Computed values

| formula | space group | case | functional | remark | result | lab value |
|---|---|---|---|---|---|---|
| wurtzite CdSe | P63mc | pressurized to 6 GPa | SevenNet-l3i5 (machine-learned potential) | - | volume 27 Å3/atom | CdSe (P63mc) at ambient pressure: volume 28.05 Å³/atom (diffraction) |
| simple cubic Ge | Pm-3m | - | r2SCAN | - | DOS within ~0.2 eV of EF 0.448 states/eV per atom; average vF 14.44 10⁵ m/s; G_VRH 29.73 GPa; polycrystalline Young's modulus (Hill) 79.24 GPa; elastic stiffness coefficient c11 173.5 GPa; elastic stiffness coefficient c12 31.72 GPa | Ge (Fd-3m): Young's modulus 132 GPa; Ge (diamond, Fd-3m): shear modulus 56.6 GPa (isotropic polycrystal average) |
| Hf2CN | P4/mmm | - | PBE | doubtful: it includes the strain energy of another functional's geometry | formation enthalpy -1.4 eV atom⁻¹ | - |
| Al4TeSeS2 | P3m1 | at 3 GPa | r2SCAN+D3(BJ) | - | electron band mass 0.65 mₑ | - |